Simulation summary

| crystal | symmetry | system | method | result | measured |
|---|---|---|---|---|---|
| MgGeAs$_2$ | R$\bar{3}$m | - | DFT-r2SCAN | density ρ 5.149 g cm⁻³; mean NN distance 2.677 Å; lattice parameter along the a axis 3.733 Å; lattice constant c 19.79 Å; ⟨d⟩ from the As site to its 6 NNs 2.715 Å | - |
| zinc-blende ZnS | F-43m | +2% uniaxial strain along [110] | DFT-PBEsol | density ρ 4.189 g cm⁻³; mean NN distance 2.320 Å; shortest S–X distance (X in the first shell) 2.320 Å; first-shell S bond distance (max.) 2.328 Å | unstrained ZnS (sphalerite, F-43m): density 4 g/cm³ (specific gravity) |
| pyrite FeS$_2$ | Pa$\bar{3}$ | - | DFT-PBEsol | density ρ 5.266 g cm⁻³; mean NN distance 2.192 Å; lattice parameter along the a axis 5.329 Å; ⟨d⟩ from the Fe site to its 6 NNs 2.222 Å | density 4.9 g/cm³ (pyrite, mean specific gravity of gem material), a = 5.42 Å (C2 (pyrite type), diffraction) |
| Nb$_2$B | P$\bar{3}$m1 | - | DFT-PBEsol | density ρ 7.581 g cm⁻³; mean NN distance 2.243 Å; lattice parameter along the a axis 3.159 Å; lattice constant c 4.983 Å; ⟨d⟩ from the B site to its 6 NNs 2.243 Å | - |
| Ir2GeSi | Fm-3m | - | DFT-PBEsol | density ρ 14.61 g cm⁻³; mean NN distance 2.616 Å; lattice parameter along the a axis 6.042 Å; ⟨d⟩ from the Ir site to its 8 NNs 2.616 Å | - |
| Sn4TeSe3 | Pm-3m | - | DFT-PBEsol | density ρ 6.345 g cm⁻³; mean NN distance 3.017 Å; lattice parameter along the a axis 6.034 Å; average distance d$_{avg}$ from Te to the 6 nearest atoms 3.017 Å; average distance d$_{avg}$ from Se to the 6 nearest atoms 3.017 Å | - |
| NbTaAl$_2$ | I4/mmm | - | DFT-PBEsol | density ρ 8.303 g cm⁻³; mean NN distance 2.806 Å; lattice parameter along the a axis 3.968 Å; lattice constant c 8.329 Å; ⟨d⟩ from the Nb site to its 12 NNs 2.853 Å | - |
| BeHgS2 | P-4m2 | - | DFT-PBEsol | density ρ 5.943 g cm⁻³; mean NN distance 2.237 Å; average distance d$_{avg}$ from Hg to the 4 nearest atoms 2.523 Å; average distance d$_{avg}$ from Be to the 4 nearest atoms 2.141 Å | - |
| VZrTiN$_3$ | I4mm | - | DFT-PBEsol | density ρ 6.399 g cm⁻³; mean NN distance 2.053 Å; lattice parameter along the a axis 3.050 Å; lattice constant c 12.94 Å; ⟨d⟩ from the V site to its 6 NNs 2.154 Å | - |
| PbSnSe$_2$ | R$\bar{3}$m | - | DFT-PBEsol | density ρ 7.343 g cm⁻³; mean NN distance 2.997 Å; lattice parameter along the a axis 4.259 Å; lattice constant c 20.89 Å; ⟨d⟩ from the Se site to its 6 NNs 3.013 Å | - |
| wurtzite GaP | - | - | DFT-PBEsol | density ρ 4.163 g cm⁻³; mean NN distance 2.351 Å; lattice parameter along the a axis 3.832 Å; lattice constant c 6.317 Å; ⟨d⟩ from the P site to its 4 NNs 2.354 Å | GaP (P63mc): a = 3.842, c = 6.335 Å (nanostructure, synchrotron X-ray diffraction); GaP (zincblende, F-43m): density 4.13 g/cm³ (300 K) |
| Ti$_2$PtAl | I4/mmm | - | DFT-PBEsol | density ρ 8.684 g cm⁻³; mean NN distance 2.710 Å; lattice parameter along the a axis 3.832 Å; lattice constant c 8.274 Å; ⟨d⟩ from the Pt site to its 12 NNs 2.783 Å | - |
| chalcopyrite AgGaTe$_2$ | - | - | DFT-PBEsol | density ρ 6.025 g cm⁻³; mean NN distance 2.663 Å; lattice parameter along the a axis 6.270 Å; lattice constant c 12.14 Å; ⟨d⟩ from the Te site to its 4 NNs 2.687 Å | density 6.05 g/cm³ (chalcopyrite, X-ray), a = 6.301, c = 11.96 Å (chalcopyrite, 298 K) |
| CoOs$_3$Al$_4$ | Im$\bar{3}$m | - | DFT-PBEsol | density ρ 11.75 g cm⁻³; mean NN distance 2.568 Å; lattice parameter along the a axis 5.930 Å; average distance d$_{avg}$ from Os to the 8 nearest atoms 2.568 Å; average distance d$_{avg}$ from Co to the 8 nearest atoms 2.568 Å | - |
| CdTe | - | (001) plane strained biaxially by +0.5% | DFT-PBEsol | density ρ 5.783 g cm⁻³; mean NN distance 2.818 Å; shortest Cd–X distance (X in the first shell) 2.818 Å; first-shell Cd bond distance (max.) 2.818 Å; out-of-plane strain ε$_⊥$ for the (001) orientation -0.679 % | unstrained CdTe (cubic, F-43m): density 5.86 g/cm³ |
| TiAlRu$_2$ | P4/mmm | - | DFT-r2SCAN | density ρ 8.303 g cm⁻³; mean NN distance 2.615 Å; lattice parameter along the a axis 3.033 Å; lattice constant c 6.021 Å; ⟨d⟩ from the Al site to its 8 NNs 2.610 Å | - |